{"formula": "Sc₄ZnGa", "sg": "P4mm", "xc": "r²SCAN", "ρ_calc [g/cm³]": 4.07, "formation energy ΔEcp relative to the most competing phases [meV per atom]": 116, "E_coh per atom [eV atom⁻¹]": 3.69, "density of states at the Fermi level [per eV per atom]": 0.61}
{"formula": "Eu2Ru3IrAs4", "sg": "C222", "xc": "r²SCAN", "ρ_calc [g/cm³]": 9.49, "formation energy ΔEcp relative to the most competing phases [meV per atom]": 1, "E_coh per atom [eV atom⁻¹]": 4.97, "density of states at the Fermi level [per eV per atom]": 0.47}
{"formula": "Au2Sn2Bi", "sg": "P63/mmc", "xc": "r²SCAN", "modulus of rigidity [GPa]": 17, "elastic modulus (E) [GPa]": 48}
{"formula": "Li₃MnFe₄O₈", "sg": "P1", "xc": "r²SCAN", "magnetic moment per atom [Bohr magnetons per atom]": 0.25}
{"formula": "Sr₂NiFeO₆", "sg": "P4/mmm", "xc": "r²SCAN", "largest local moment [Bohr magnetons]": 2.88, "μ_0M_s [T]": 0.43, "Fermi-level spin polarization magnitude [%]": 8, "energetic preference for ferromagnetism over the lowest-lying alternative ordering [meV per magnetic atom]": 52, "experiment": "SrFe0.5Ni0.5O3 (alloy, Pm-3m): saturation moment per atom = 0.36 μB (5 K, SQUID magnetometry)"}
{"formula": "Na7Gd3O6(O2)2", "sg": "P-3m1", "xc": "r²SCAN", "ρ_calc [g/cm³]": 4.92, "E_coh per atom [eV atom⁻¹]": 4.62}
{"formula": "RbClO₄", "sg": "P3̄m1", "xc": "r²SCAN", "r2SCAN high-frequency relative permittivity": 1.94}
{"formula": "RbNa₂Zn₃As₃", "sg": "P6₃/mmc", "xc": "HSE", "calculated minimum direct energy gap [eV]": 1.16}
{"formula": "LuBiTeS₂", "sg": "R3m", "xc": "HSE", "calculated band gap Eg [eV]": 1.82}
{"formula": "K₂HgSnPo₄", "sg": "I4̄2m", "xc": "r2SCAN+rVV10", "ρ_calc [g/cm³]": 7.15, "E_coh per atom [eV atom⁻¹]": 2.52}
{"formula": "Ba₂BiTe", "sg": "I4₁/amd", "xc": "r2SCAN+rVV10", "ΔHf [eV atom⁻¹]": -1.39}
{"formula": "LuZrSn", "sg": "Pnma", "xc": "r²SCAN", "largest local moment [Bohr magnetons]": 0.69, "μ_0M_s [T]": 0.23, "Fermi-level spin polarization magnitude [%]": 6, "energetic preference for ferromagnetism over the lowest-lying alternative ordering [meV per magnetic atom]": 28}
{"formula": "NaHClF", "sg": "Ima2", "xc": "r²SCAN", "average volume per atom [Å³ per atom]": 15.8}
{"formula": "LiNi₂AlO₄", "sg": "Cmmm", "xc": "r2SCAN+U", "ρ_calc [g/cm³]": 5.14}
{"formula": "Li2CrH7", "sg": "Imm2", "xc": "r²SCAN", "ρ_calc [g/cm³]": 1.78, "formation energy ΔEcp relative to the most competing phases [meV per atom]": 105, "E_coh per atom [eV atom⁻¹]": 2.41}
{"formula": "ZnBe₅N₄", "sg": "P3m1", "xc": "r²SCAN", "magnetic moment per atom [Bohr magnetons per atom]": 0.00}